How well do first-principles methods describe C4H15N5O5S (P-1)?

Volume. Experiment gives 8.98 Å³/atom (293 K, diffraction). Calculations give 8.34 Å³/atom with r2SCAN+rVV10.